- MnGa4 [Im-3m, No. 229]: DFT (PBE) volume 17.5 Å³ per atom
- zinc silicate [R-3, No. 148]: r2SCAN meta-GGA volume 12.4 Å³ per atom [observed: volume = 12.42 Å³/atom (diffraction)]